First-principles data

crystal; symmetry; case; measured; method; remark; result
orthorhombic Ga₃AlP₃Sb; No. 38; -; -; r2SCAN; -; formation enthalpy -0.4 eV atom⁻¹
orthorhombic SiC; No. 58; at 3 GPa; SiC (R3m) at ambient pressure: volume = 10.35 Å³/atom (diffraction); GFN1-xTB (tight binding); -; mean atomic volume 11 Å³ per atom
Nb3Mo2; Fmmm; -; -; HSE06; -; electronic density of states near the Fermi level (within about 0.4 eV) 0.707 states/eV per atom
monoclinic NbW₄Mo; No. 12; -; -; vdW-DF2; -; theoretical electronic band gap 0.0 eV
hexagonal SiGe; No. 187; -; -; vdW-DF-cx; -; ΔE relative to the ZB phase 9.43 meV per atom
tetragonal ZrHfCN; No. 119; -; -; PBEsol; -; resistivity ρ at 300 K 12 μΩ-cm
cubic NaBaIrH₆; No. 216; -; -; RPA@r2SCAN; -; formation enthalpy -0.5 eV atom⁻¹
monoclinic Cs₄AuLiAs₂; No. 12; -; -; AM05; doubtful; directionally averaged hole effective mass (harmonic mean) 1.408 m_0